First-principles data

In experiments on NiAl (Pm-3m), the volume is 11.96 Å³/atom (diffraction). With PET-OMat-S (machine-learned potential), we obtain for orthorhombic nickel monoaluminide (Pmmn, orthorhombic) a volume of 12.5 Å3/atom.
With PBEsol, we obtain for tetragonal Al3In (I4/mmm, tetragonal) (remark: doubtful: the k-mesh, or the interpolation on it, may be too coarse) a nearest-neighbor distance averaged over all atoms of 2.926 angstrom, an a-axis lattice constant of 4.138 angstrom and a lattice parameter c of 8.704 angstrom.